- Ti2CN (space group R-3m, No. 166), neutral C-site vacancy, supercell of 28 atoms: DFT (LDA) density of states within about 0.4 eV of the Fermi level 0.319 states/eV per atom
- demicheleite-(I) (BiSI), (010) face, 6.2 Å slab: DFT (r2SCAN) electron affinity 4.03 eV; vs experiment: BiSI (Pnma): electron affinity = 4.3 eV (film, nanostructure, UPS ionisation energy minus optical gap)